1. stibioclaudetite (SbAsO3) in P21/c: r2SCAN+rVV10 mean atomic volume 16 Å^3/atom; vs observed: volume = 16.33 Å³/atom (diffraction)
2. CLi3Lu3Si2 in P-62m: r2SCAN mean atomic volume 17 Å^3/atom